Q: What does HSE06 hybrid DFT give for MgZn2BeO4 (Pmn21)?
A: The calculated least direct gap is 4.11 eV.

Task: estimate the HSE06 hybrid DFT result for WBi$_{6}$O$_{12}$ (R$\bar{3}$, #148).
Answer: calculated least direct gap 3.76 eV, density 9.06 g/cm³ and energy above competing phases 13 meV/atom

Q: What does r2SCAN meta-GGA give for Al$_{2}$GaTe$_{3}$ (C2/m, #12)?
A: The calculated least direct gap is 1.89 eV.

Q: What does HSE06 hybrid DFT give for GeSiTe$_{3}$ (C2/m, #12)?
A: The calculated least direct gap is 0.54 eV.

Task: estimate the HSE06 hybrid DFT result for VK$_{2}$S$_{2}$F (P2/m, #10).
Answer: calculated least direct gap 2.06 eV

Q: What does r²SCANh give for NiO (Fm-3m)?
A: The calculated least direct gap is 4.38 eV, the density is 6.88 g/cm³ and the energy above competing phases is -117 meV/atom.
When it is measured, the density is 6.7 g/cm³ (approximate). When NiO (R-3m) is measured, the band gap is 4.0 eV (powder, O K-edge x-ray emission and absorption).

Task: estimate the HSE06 hybrid DFT result for Ta$_{2}$CdBa$_{3}$O$_{9}$ (P$\bar{3}$m1, #164).
Answer: calculated least direct gap 5.26 eV

Q: What does HSE06 hybrid DFT give for Zn4(P2S6)3 (C2/m)?
A: The calculated least direct gap is 2.82 eV.

Q: What does HSE06 hybrid DFT give for SnAlCuSe$_{4}$ (I$\bar{4}$, #82)?
A: The calculated least direct gap is 1.59 eV.

Task: estimate the HSE06 hybrid DFT result for BiOS (I4/mmm, #139).
Answer: calculated least direct gap 1.77 eV

Q: What does HSE06 hybrid DFT give for Sn$_{2}$BaS$_{3}$ (P2$_{1}$/m, #11)?
A: The calculated least direct gap is 1.85 eV.

Task: estimate the HSE06 hybrid DFT result for HfCs$_{2}$S$_{3}$ (Cmcm, #63).
Answer: calculated least direct gap 2.93 eV

Task: estimate the HSE06 hybrid DFT result for In$_{2}$CuLiTe$_{4}$ (I$\bar{4}$, #82).
Answer: calculated least direct gap 1.52 eV

Q: What does HSE06 hybrid DFT give for Cu$_{3}$Tm$_{2}$CsSe$_{5}$ (Cmcm, #63) (remark: 4f levels left out)?
A: The calculated least direct gap is 2.26 eV.

Q: What does HSE06 hybrid DFT give for Tm$_{2}$O$_{2}$CN$_{2}$ (P$\bar{3}$m1, #164) (remark: 4f levels left out)?
A: The calculated least direct gap is 5.29 eV and the calculated band gap with spin-orbit coupling is 5.27 eV.

Q: What does HSEsol give for GaCuTeS (Cc, #9)?
A: The calculated least direct gap is 1.71 eV, the calculated band gap with spin-orbit coupling is 1.63 eV, the density is 5.49 g/cm³ and the energy above competing phases is 38 meV/atom.

Task: estimate the r²SCANh result for Sc$_{3}$YO$_{6}$ (Ia$\bar{3}$, #206).
Answer: calculated least direct gap 5.18 eV, density 4.23 g/cm³ and energy above competing phases 34 meV/atom

Q: What does HSE06 hybrid DFT give for double perovskite Cs2NaMoCl6 (Fm-3m)?
A: The calculated least direct gap is 3.62 eV, the density is 3.40 g/cm³ and the energy above competing phases is -13 meV/atom.

Q: What does HSE06 hybrid DFT give for SnTi$_{2}$PbO$_{6}$ (Amm2, #38)?
A: The calculated least direct gap is 2.48 eV.

Q: What does r²SCAN0 give for TlBH$_{4}$ (P4$_{2}$/nmc, #137)?
A: The calculated least direct gap is 5.46 eV, the calculated band gap with spin-orbit coupling is 5.16 eV, the density is 4.65 g/cm³ and the energy above competing phases is 2 meV/atom.

Q: What does HSE06 hybrid DFT give for Y$_{4}$SeS$_{5}$ (C2/m, #12)?
A: The calculated least direct gap is 1.37 eV.

Q: What does HSE06 hybrid DFT give for Hg3HfTe2Cl6 (P21/c)?
A: The calculated least direct gap is 3.98 eV.

Q: What does HSEsol give for MnCs$_{3}$F$_{7}$ (P4/mbm, #127)?
A: The calculated least direct gap is 4.40 eV, the density is 4.59 g/cm³ and the energy above competing phases is 2 meV/atom.

Q: What does HSE06+D3 give for ScSbTe$_{3}$ (R3m, #160)?
A: The calculated least direct gap is 0.76 eV, the calculated band gap with spin-orbit coupling is 0.13 eV, the density is 6.31 g/cm³ and the energy above competing phases is 13 meV/atom.